Simulation summary

Within DFT (PBEsol), BaLa2FeS5 (I4/mcm) (spins ferromagnetic) is found to have an atomic volume of 22.8 Å^3/atom.
Within DFT (PBEsol), MoSiGe (P3_212, No. 153) ((11-20) in-plane biaxial strain of -1.5%) is found to have an atomic volume of 13.7 Å^3/atom.
Fe5Co2Ni (Cmm2, No. 35) was studied in PET-OMat-S (machine-learned potential), where its atomic volume equals 11.4 Å^3/atom.
In the lab, unstrained C6HF5O (Cc) shows a volume of 12.02 Å³/atom (292 K, diffraction). C6HF5O (Cc, No. 9) (ε_[100] = -2%, uniaxial) was studied in r2SCAN+D3(BJ)-ATM, where its atomic volume equals 11.1 Å^3/atom.